Calculated properties

At the DFT-PBE level, alpha-CsCl (Pm-3m) shows a longitudinal speed of sound in a polycrystal of 2.596 km/s, a transverse speed of sound in a polycrystal of 1.456 km/s and an elastic Debye temperature of 143.8 K. Experimentally, CsCl (Pm-3m) has a longitudinal speed of sound of 2.839 km/s (CsCl structure, polycrystal, derived from elastic constants and density, VRH average), a transverse speed of sound of 1.586 km/s (CsCl type, 298 K, Hill average from single-crystal constants, ultrasonic pulse) and a Debye temperature of 159 K (from elastic constants).
According to DFT-r2SCAN, Lu4S5O (C2) has a mean distance from S to its 4 nearest neighbours of 2.682 Å and a mean distance from O to its 4 nearest neighbours of 2.338 Å.
According to PBE+D3, a nanosheet of SrSbSe3 has an electron affinity of 4.8 eV.
According to MACE-MPA-0 (machine-learned potential), the InGaAlSb3 (11-20) surface (P3m1, no. 156) (t_film = 8.9 Å) has a surface energy of 0.4 J/m2.
At the vdW-DF-C09 level, the FeB-type TiSi (100) surface (t_film = 9.7 Å) shows a density of states within about 0.2 eV of the Fermi level of 0.558 states/eV per atom.
According to DFT-PBE, Ti5Ge3 (P63/mcm) has a density of states within about 0.4 eV of the Fermi level of 0.770 states/eV per atom.
According to DFT-PBEsol, SnPbZrTiO6 (Pmm2, no. 25) (remark: doubtful: the cell and its end members may not have kept one structure) has an energy of mixing from Pb2ZrTiO6 and Sn2ZrTiO6 in the P4mm structure of -0.415 meV/atom.
According to DFT-PBE, gold incorporated on the copper sublattice in AgCuAl2 (R3m, no. 160) (25% Au substitution) has a density of states within about 0.4 eV of the Fermi level of 0.318 states/eV per atom.
According to DFT-PBE, ordered Sn0.875Ge0.125 (P-43m, no. 215) has a bulk modulus of 38 GPa.
At the MEAM (force field) level, the CoAl (10-11) surface (R-3m, no. 166) (t_film = 7.0 Å) shows a surface energy of 1.3 J/m2.
At the PET-OMat-S (machine-learned potential) level, Sc2SnGeSb2Te8 (C222, no. 21) shows a formation energy of -0.4 eV/atom.
According to DFT (LDA), the VSiC2 (11-20) surface (R3m, no. 160) (t_film = 4.6 Å) has a density of states within about 0.2 eV of the Fermi level of 0.413 states/eV per atom.
According to PET-OMAD-S (machine-learned potential), ordered W0.875Mo0.125 (P-4m2, no. 115) has a volume of 16 Å³/atom.
At the DFT-PBEsol level, Sr4AlGaTa2O12 (P4/m, no. 83) (remark: doubtful) shows a hole mass (harmonic mean over directions) of 2.755 m_e.
At the DFT (LDA) level, antimony incorporated on the germanium sublattice (site 6 of 7) in ordered Ge0.875Sn0.125 (P3m1, no. 156) (site fraction 1/28) shows a lattice constant a of 4.088 Å, a lattice constant c of 13.32 Å, a mean distance from the doped site to its 4 nearest neighbours of 2.644 Å and a change in volume per atom of 1.932 %.
At the DFT-r2SCAN level, the (110) surface of tetragonal SrC2 (I4/mmm) (5.8 Å film) shows an electron affinity of 2.5 eV.
According to rSCAN, Zn2Cd2TeSe2S (P2) (remark: doubtful: it includes the strain energy of another functional's geometry) has an energy of mixing from Zn4TeSe2S and Cd4TeSe2S in the P-42m structure of 14.29 meV/atom.
According to HSE06@PBE, the wurtzite GaP (11-20) surface (P6_3mc, no. 186) (t_film = 7.7 Å) has a computed band gap of 2.4 eV. As measured, GaP (P63mc) has a band gap of 2.19 eV (nanostructure, film, 10 K, photoluminescence excitation).
At the r2SCAN+rVV10 level, a nanosheet of BN (P-6m2, no. 187) (2L) (remark: doubtful) shows an ionization energy of 6.1 eV.
According to DFT-PBEsol, Cs2Pd2PtS4 (Fmmm, no. 69) has a mean electron effective mass of 1.41 m_e.
According to DFT-PBEsol, the (110) surface of TaP (I41md) (5.9 Å film) (remark: doubtful: it includes the strain energy of another functional's geometry) has a surface energy of 2.6 J/m2.
At the DFT-PBEsol level, ThB6 (Pm-3m, no. 221) shows a density of states within about 0.4 eV of the Fermi level of 0.251 states/eV per atom.
According to r2SCAN+D3(BJ)+SOC, gallium incorporated on the rhenium sublattice in HgReO3 (Pm-3m, no. 221) (site fraction 1/8) (remark: doubtful: it includes the strain energy of another functional's geometry) has a substitution energy of -1.2 eV.
At the SevenNet-0 (machine-learned potential) level, neutral antisite gallium on the phosphorus sublattice (next to 3 Ga and 1 In) in ordered In0.5Ga0.5P (Pmn2_1, no. 31) (in-plane strain: -2.25% biaxial, plane: (001), cell size: 32 atoms, μi = μi(pure element)) shows a formation energy of 1.3 eV.